First-principles data

crystal & symmetry & system & theory & remark & result & lab value \\
\hline
GaNb4C2 & R-3m & neutral gallium on the carbon site (Ga(C)), 28-atom cell & HSEsol & - & D(E) averaged from about 0.4 eV below to about 0.4 eV above EF 0.366 states/eV per atom & - \\
PdTl2Br4 & P4/mmm & neutral bromine on the thallium site (Br(Tl)), 28-atom cell, from the pure elements & r2SCAN+rVV10 & - & formation enthalpy 2.97 eV & - \\
In4Au3Sb2 & Immm & (010) surface plane, 7.0 Å film & PET-OMAD-S (machine-learned potential) & doubtful: the cell's symmetry or starting geometry may have kept it from a lower structure & surface energy 0.53 J/m^2 & - \\
Al2Se3 & - & (110) film, about 7 Å thick, with Te for the outermost Se & HSEsol & - & calculated minimum vertical band gap 2.567 eV & - \\
ordered Cs0.5K0.5NaSe0.5Te0.5 & P4mm & - & PBEsol & - & volume per atom 33.7 Å³ per atom & - \\
Pb5Se2Te3 & R-3m & (11-20) surface, 8.9 Å film & r2SCAN+rVV10 & - & electron affinity χ 3.71 eV & - \\
211 MAX phase AlNb2C & - & gold-for-niobium substitution (Au(Nb)), 1 in 16 & HSE06 & - & energy of substitution 3.43 eV & - \\
Sr4HfCoO8 & Cmmm & neutral O interstitial, 28-atom cell & vdW-DF-C09 & - & net spin magnetic moment per cell 2 μ_B; maximum spin magnetic moment on a single atom 0.706 μ_B & - \\
Rh2Ti & Pnma & - & PBEsol & - & D(E) averaged from about 0.4 eV below to about 0.4 eV above EF 0.605 states/eV per atom & - \\
ordered Ta1.5Nb1.5Pt & R32 & (10-10) surface plane, 4.2 Å film & HSE03 & doubtful: it includes the strain energy of another functional's geometry & surface energy 2.76 J/m^2 & - \\
NiSi2 & Fm-3m & - & SCAN & - & volume per atom 13.0 Å³ per atom & volume = 13.17 Å³/atom (diffraction) \\
SnCu2Tl2Se4 & Fmm2 & (110) surface plane, 12.0 Å film & HSE06 & - & IP 5.79 eV & - \\